Simulation summary

Task: estimate the RPBE result for cubic Ti2C (space group Fd-3m).
Answer: density of states N(E) averaged over approximately E_F ± 0.4 eV 0.523 states/eV per atom

Q: What does MACE-MPA-0 (machine-learned potential) give for tetragonal SrMnPb2 (space group I4/mmm) (remark: not the ground state)?
A: The C44 is 12.30 GPa, the Poisson's ratio (Hill) is 0.290, the longitudinal sound velocity v_l (polycrystalline) is 2.301 km/s, the S-wave velocity of the polycrystalline material is 1.252 km/s and the θ_D from the mean sound velocity is 132.9 K.

Q: What does LDA give for trigonal CdCl2 (space group P-3m1)?
A: The mean atomic volume is 22 Å3/atom.
Measurements on CdCl2 (R-3m) find a volume of 24.94 Å³/atom (diffraction).

Q: What does rev-vdW-DF2 give for cubic Ir3Ga (space group Pm-3m)?
A: The bulk modulus K is 284 GPa.

Task: estimate the PBE result for orthorhombic TiSiTe2 (space group Pmm2) (at 1.5 GPa).
Answer: N(E_F) 0.517 states/eV per atom

Q: What does PBE give for orthorhombic PbSiGe2 (space group Pmm2) (+1.5% uniaxial strain along [100]) (remark: doubtful)?
A: The density of states N(E) averaged over approximately E_F ± 0.2 eV is 0.096 states/eV per atom.

Task: estimate the LDA result for trigonal Pb3HgSTe3 (space group P3m1) (remark: doubtful).
Answer: density of states N(E) averaged over approximately E_F ± 0.2 eV 0.199 states/eV per atom

Q: What does SCAN give for fluorite-type CoSi2?
A: The bulk modulus K is 196 GPa.
In experiments on CoSi2 (Fm-3m), the bulk modulus is 158 GPa (298 K, 660 Å film on Si(100), from fitted C11 and C12, Brillouin scattering).